Computed values

Al4GaP4Sb (No. 5) was studied in PET-OMAD-S+D3(BJ) (machine-learned potential), where its mean atomic volume equals 21 Å3/atom.
TaCu5 (P4/mmm) was studied in PET-OMat-S (machine-learned potential), where its mean atomic volume equals 13 Å3/atom.
CuRu (No. 187) was studied in MACE-MPA-0 (machine-learned potential), where its mean atomic volume equals 13 Å3/atom.
Within MACE-MPA-0 (machine-learned potential), ordered CoGa0.5Al0.5 (No. 225) is found to have a mean atomic volume of 12 Å3/atom.
Co5Rh3 (No. 119) was studied in r²SCAN, where its mean atomic volume equals 12 Å3/atom.
Within GGA-PBEsol, Ga3Co4Hf2 (No. 12) is found to have a mean atomic volume of 14 Å3/atom.
Within GGA-PBEsol, copper cadmium tin sulfide (Cu2CdSnS4) (No. 42) (remark: doubtful: it relaxed to a cell whose proportions differ from the given one's by over 8%) is found to have a mean atomic volume of 21 Å3/atom.
Pd3Ta (No. 194) was studied in GGA-PBEsol, where its mean atomic volume equals 15 Å3/atom. Experiment gives Pd3Ta (I4/mmm) a volume of 15.01 Å³/atom (diffraction).
Ca3ZnIn4N4 (I4mm) was studied in GGA-PBEsol, where its mean atomic volume equals 17 Å3/atom.
Within OFR2, Ti2WS6 (No. 162) is found to have a mean atomic volume of 18 Å3/atom.
Within r²SCAN, YCdGa (Cmcm) is found to have a mean atomic volume of 22 Å3/atom.
Mo8Nb2Ta (No. 12) was studied in MACE-MPA-0 (machine-learned potential), where its mean atomic volume equals 16 Å3/atom.
Within r2SCAN+SOC, WNb (No. 129) is found to have a mean atomic volume of 17 Å3/atom.
Within GGA-PBEsol, Pt3B2 (R-3c) is found to have a mean atomic volume of 12 Å3/atom.
VMoSe2Te2 (No. 6) was studied in r2SCAN+rVV10, where its mean atomic volume equals 23 Å3/atom.
RbLiZnTeS (C2221) was studied in GGA-PBEsol (remark: doubtful: it relaxed to a cell whose proportions differ from the given one's by over 8%), where its mean atomic volume equals 25 Å3/atom.
In4TeSe2S (No. 6) was studied in LDA, where its mean atomic volume equals 29 Å3/atom.
BaMgIn3 (I-4m2) was studied in r2SCAN+D3(BJ), where its mean atomic volume equals 29 Å3/atom.
Al2CuCo3 (No. 156) was studied in PET-OMat-S (machine-learned potential), where its mean atomic volume equals 12 Å3/atom.
In4AgCu3Hf4Mg4 (No. 215) was studied in PET-OMAD-S (machine-learned potential), where its mean atomic volume equals 19 Å3/atom.
ZrTiNb2Mn8 (P3m1) was studied in HISS (remark: doubtful: the cells may be in different spin or electronic states, so their differences needn't come from the stated change), where its mean atomic volume equals 13 Å3/atom.
Within HSE, Sn2Si3GeSe12 (No. 1) is found to have a mean atomic volume of 29 Å3/atom.
Within HSE, ordered Ta2.5Nb0.5In (No. 139) is found to have a mean atomic volume of 19 Å3/atom.
Within r2SCAN+D3(BJ), HfPtSe3Te (C2/m) is found to have a mean atomic volume of 25 Å3/atom.